formula	symmetry	lab value	theory	shear modulus [GPa]	E-modulus [GPa]
scandium mercury boride (Sc5Hg2B8)	P-3m1	-	DFT-r2SCAN	73	187
Ag8Ir8O27	R3m	-	DFT-r2SCAN	81	209
nickel aluminum silicide (Ni7Al6Si2)	R-3m	-	DFT-r2SCAN	85	220
B5As3S3	Cc	-	r2SCAN+rVV10	102	236
nickel zinc gallium nitride (Ni12Zn3GaN3)	R-3m	-	DFT-r2SCAN	67	182
vanadium silicide (V3Si)	P42/n	V3Si (Pm-3n): Young's modulus 213 GPa (ultrasonic)	DFT-PBEsol	62	167
Sn3Ta7O20	Cc	-	DFT-r2SCAN	70	180
B2SO6	P21/c	-	r2SCAN+rVV10	26	64